PBEsol run on Au3CsSe2 (#164) finished: stiffness matrix element C13 = 11.04 GPa, stiffness matrix element C33 = 11.65 GPa, stiffness matrix element C44 = 11.27 GPa, ν_H = 0.296, longitudinal sound velocity v_l (polycrystalline) = 1.617 km s⁻¹, v_t (polycrystal) = 0.870 km s⁻¹
PBEsol run on CuAu-ordered InGaP2 (P-4m2) finished: stiffness matrix element C13 = 56.51 GPa, stiffness matrix element C33 = 113.0 GPa, stiffness matrix element C44 = 51.80 GPa, ν_H = 0.272, Vickers hardness (empirical model) = 6.046 GPa, longitudinal sound velocity v_l (polycrystalline) = 5.322 km s⁻¹
PBEsol run on TaRe2 (P-3m1) finished: stiffness matrix element C13 = 222.5 GPa, stiffness matrix element C33 = 498.7 GPa, stiffness matrix element C44 = 143.1 GPa, Drude plasma energy ħω_p averaged over directions = 8.174 eV, intraband plasma energy for polarisation parallel to the basal plane = 8.394 eV, Drude ħω_p (c-axis component) = 7.715 eV
LDA run on Cu2La (#191), using the LaGa2 cell parameters finished: stiffness matrix element C13 = 24.58 GPa, stiffness matrix element C33 = 51.67 GPa, stiffness matrix element C44 = 5.62 GPa, ν_H = 0.428, longitudinal sound velocity v_l (polycrystalline) = 2.801 km s⁻¹, v_t (polycrystal) = 0.995 km s⁻¹
PBEsol run on AlNbCP (P3m1) finished: stiffness matrix element C13 = 61.41 GPa, stiffness matrix element C33 = 230.5 GPa, stiffness matrix element C44 = 49.32 GPa, Drude plasma energy ħω_p averaged over directions = 4.269 eV, intraband plasma energy for polarisation parallel to the basal plane = 3.691 eV, Drude ħω_p (c-axis component) = 5.238 eV
PBEsol run on B2AsSb (R3m), -1.5% uniaxial strain along [0001] finished: stiffness matrix element C13 = 46.88 GPa, stiffness matrix element C33 = 301.8 GPa, stiffness matrix element C44 = 95.51 GPa, strain energy per atom = 3.192 meV/atom, tension-positive uniaxial stress = -4.284 GPa, ν_H = 0.177
PBEsol run on CuBr (#186) finished: stiffness matrix element C13 = 41.88 GPa, stiffness matrix element C33 = 88.56 GPa, stiffness matrix element C44 = 10.78 GPa, ν_H = 0.391, longitudinal sound velocity v_l (polycrystalline) = 3.615 km s⁻¹, v_t (polycrystal) = 1.530 km s⁻¹ [expt.: CuBr (F-43m): longitudinal speed of sound = 3.33 km/s (single crystal, low temperature, resonant Brillouin scattering)]
PBEsol run on ordered Hf0.5Ti0.5N (#160) finished: stiffness matrix element C13 = 141.6 GPa, stiffness matrix element C33 = 339.3 GPa, stiffness matrix element C44 = 81.41 GPa, Drude plasma energy ħω_p averaged over directions = 4.499 eV, intraband plasma energy for polarisation parallel to the basal plane = 4.523 eV, Drude ħω_p (c-axis component) = 4.452 eV
PBEsol run on WGeC2 (#115) finished: stiffness matrix element C13 = 144.9 GPa, stiffness matrix element C33 = 332.6 GPa, stiffness matrix element C44 = 75.68 GPa, Drude plasma energy ħω_p averaged over directions = 5.882 eV, intraband plasma energy for polarisation parallel to the basal plane = 6.202 eV, Drude ħω_p (c-axis component) = 5.183 eV
PBE run on ordered Hg0.5Zn0.5S (#156) finished: stiffness matrix element C13 = 39.21 GPa, stiffness matrix element C33 = 114.5 GPa, stiffness matrix element C44 = 19.32 GPa, ν_H = 0.333, longitudinal sound velocity v_l (polycrystalline) = 3.836 km s⁻¹, v_t (polycrystal) = 1.919 km s⁻¹
r2SCAN run on CuAu-type BiLi finished: stiffness matrix element C13 = 19.60 GPa, stiffness matrix element C33 = 50.77 GPa, stiffness matrix element C44 = 6.53 GPa, ν_H = 0.336, longitudinal sound velocity v_l (polycrystalline) = 2.757 km s⁻¹, v_t (polycrystal) = 1.370 km s⁻¹
PBEsol run on Nb2Ta (#139) finished: stiffness matrix element C13 = 146.9 GPa, stiffness matrix element C33 = 281.1 GPa, stiffness matrix element C44 = 36.39 GPa, Drude plasma energy ħω_p averaged over directions = 8.328 eV, intraband plasma energy for polarisation parallel to the basal plane = 8.572 eV, Drude ħω_p (c-axis component) = 7.815 eV
PBEsol run on MoTiGe2 (#99) finished: stiffness matrix element C13 = 107.2 GPa, stiffness matrix element C33 = 353.1 GPa, stiffness matrix element C44 = 74.82 GPa, Drude plasma energy ħω_p averaged over directions = 5.065 eV, intraband plasma energy for polarisation parallel to the basal plane = 5.856 eV, Drude ħω_p (c-axis component) = 2.894 eV
PBEsol run on ZnCd2Te3 (#119) finished: stiffness matrix element C13 = 37.44 GPa, stiffness matrix element C33 = 58.24 GPa, stiffness matrix element C44 = 22.74 GPa, ν_H = 0.332, longitudinal sound velocity v_l (polycrystalline) = 3.382 km s⁻¹, v_t (polycrystal) = 1.695 km s⁻¹
PBEsol run on Na (P63/mmc) finished: stiffness matrix element C13 = 3.26 GPa, stiffness matrix element C33 = 15.93 GPa, stiffness matrix element C44 = 2.25 GPa, Drude plasma energy ħω_p averaged over directions = 6.024 eV, intraband plasma energy for polarisation parallel to the basal plane = 6.028 eV, Drude ħω_p (c-axis component) = 6.017 eV [expt.: Na (Im-3m): plasma energy = 5.7 eV (Drude fit to optical data); Na (bcc, Im-3m): plasma energy = 5.71 eV (optical)]
PBEsol run on AlB2-type NbB2, at a pressure of 8 GPa finished: stiffness matrix element C13 = 221.7 GPa, stiffness matrix element C33 = 508.9 GPa, stiffness matrix element C44 = 263.1 GPa, ν_H = 0.213, longitudinal sound velocity v_l (polycrystalline) = 9.541 km s⁻¹, v_t (polycrystal) = 5.759 km s⁻¹
PBEsol run on BeCdSSe (#156) finished: stiffness matrix element C13 = 42.71 GPa, stiffness matrix element C33 = 160.6 GPa, stiffness matrix element C44 = 23.41 GPa, ν_H = 0.323, longitudinal sound velocity v_l (polycrystalline) = 4.537 km s⁻¹, v_t (polycrystal) = 2.322 km s⁻¹
PBEsol run on NbSiC2 (#115) finished: stiffness matrix element C13 = 149.6 GPa, stiffness matrix element C33 = 318.0 GPa, stiffness matrix element C44 = 56.77 GPa, Drude plasma energy ħω_p averaged over directions = 4.615 eV, intraband plasma energy for polarisation parallel to the basal plane = 4.959 eV, Drude ħω_p (c-axis component) = 3.834 eV
r2SCAN run on AlRuTaTi (#99) finished: stiffness matrix element C13 = 135.8 GPa, stiffness matrix element C33 = 152.1 GPa, stiffness matrix element C44 = 76.52 GPa, Drude plasma energy ħω_p averaged over directions = 4.182 eV, intraband plasma energy for polarisation parallel to the basal plane = 4.724 eV, Drude ħω_p (c-axis component) = 2.799 eV
PBEsol run on InGa2AlP4 (P-4m2) finished: stiffness matrix element C13 = 60.03 GPa, stiffness matrix element C33 = 122.0 GPa, stiffness matrix element C44 = 57.30 GPa, ν_H = 0.265, Vickers hardness (empirical model) = 6.747 GPa, longitudinal sound velocity v_l (polycrystalline) = 5.971 km s⁻¹
PBEsol run on rutile SnO2 (P42/mnm), at 1.5 GPa finished: stiffness matrix element C13 = 149.5 GPa, stiffness matrix element C33 = 411.7 GPa, stiffness matrix element C44 = 90.02 GPa, ν_H = 0.308 [expt.: SnO2 (P42/mnm) at ambient pressure: C13 = 155.5 GPa (single crystal), C33 = 449 GPa (single crystal, ultrasonic pulse superposition), Poisson's ratio = 0.29 (single crystal, Voigt-Reuss-Hill average of ultrasonic elastic constants); SnO2 (cassiterite (rutile structure), P42/mnm) at ambient pressure: C44 = 103.1 GPa (298 K)]
PBEsol run on TaNbB2 (P4/mmm) finished: stiffness matrix element C13 = 88.50 GPa, stiffness matrix element C33 = 602.8 GPa, stiffness matrix element C44 = 129.7 GPa, ν_H = 0.231, longitudinal sound velocity v_l (polycrystalline) = 6.872 km s⁻¹, v_t (polycrystal) = 4.067 km s⁻¹
PBEsol run on tetragonal LaC2 (#139) finished: stiffness matrix element C13 = 24.91 GPa, stiffness matrix element C33 = 378.1 GPa, stiffness matrix element C44 = 10.70 GPa, ν_H = 0.342
PBEsol run on AlCuCoNb (#99) finished: stiffness matrix element C13 = 141.1 GPa, stiffness matrix element C33 = 251.3 GPa, stiffness matrix element C44 = 129.9 GPa, Drude plasma energy ħω_p averaged over directions = 4.700 eV, intraband plasma energy for polarisation parallel to the basal plane = 5.326 eV, Drude ħω_p (c-axis component) = 3.089 eV
PBEsol run on TaSiGe2 (#166) finished: stiffness matrix element C13 = 127.3 GPa, stiffness matrix element C33 = 205.2 GPa, stiffness matrix element C44 = 121.2 GPa, Drude plasma energy ħω_p averaged over directions = 5.749 eV, intraband plasma energy for polarisation parallel to the basal plane = 5.773 eV, Drude ħω_p (c-axis component) = 5.702 eV
PBEsol run on CuIr (#187) finished: stiffness matrix element C13 = 159.6 GPa, stiffness matrix element C33 = 400.8 GPa, stiffness matrix element C44 = 63.45 GPa, Drude plasma energy ħω_p averaged over directions = 6.024 eV, intraband plasma energy for polarisation parallel to the basal plane = 6.685 eV, Drude ħω_p (c-axis component) = 4.412 eV
PBEsol+D3 run on Zn3STe2 (#119) finished: stiffness matrix element C13 = 64.82 GPa, stiffness matrix element C33 = 92.17 GPa, stiffness matrix element C44 = 31.99 GPa, ν_H = 0.352, longitudinal sound velocity v_l (polycrystalline) = 4.345 km s⁻¹, v_t (polycrystal) = 2.079 km s⁻¹
PBEsol run on NbAgCuAl (P4mm) finished: stiffness matrix element C13 = 123.2 GPa, stiffness matrix element C33 = 186.0 GPa, stiffness matrix element C44 = 103.5 GPa, Drude plasma energy ħω_p averaged over directions = 4.854 eV, intraband plasma energy for polarisation parallel to the basal plane = 5.268 eV, Drude ħω_p (c-axis component) = 3.897 eV
LDA run on Al2CuNi (#123) finished: stiffness matrix element C13 = 150.3 GPa, stiffness matrix element C33 = 209.0 GPa, stiffness matrix element C44 = 133.9 GPa, ν_H = 0.301, longitudinal sound velocity v_l (polycrystalline) = 6.713 km s⁻¹, v_t (polycrystal) = 3.581 km s⁻¹
PBEsol run on Al3P2As (#156) finished: stiffness matrix element C13 = 43.71 GPa, stiffness matrix element C33 = 157.7 GPa, stiffness matrix element C44 = 38.36 GPa, ν_H = 0.274, Vickers hardness (empirical model) = 6.584 GPa, longitudinal sound velocity v_l (polycrystalline) = 7.022 km s⁻¹
PBEsol run on Pt2Si (I4/mmm), at 5 GPa finished: stiffness matrix element C13 = 217.2 GPa, stiffness matrix element C33 = 284.5 GPa, stiffness matrix element C44 = 70.21 GPa, ν_H = 0.370, longitudinal sound velocity v_l (polycrystalline) = 4.778 km s⁻¹, v_t (polycrystal) = 2.173 km s⁻¹
r2SCAN run on ordered Ta0.5Nb0.5C (#187) finished: stiffness matrix element C13 = 136.3 GPa, stiffness matrix element C33 = 749.6 GPa, stiffness matrix element C44 = 52.31 GPa, Drude plasma energy ħω_p averaged over directions = 5.292 eV, intraband plasma energy for polarisation parallel to the basal plane = 5.730 eV, Drude ħω_p (c-axis component) = 4.284 eV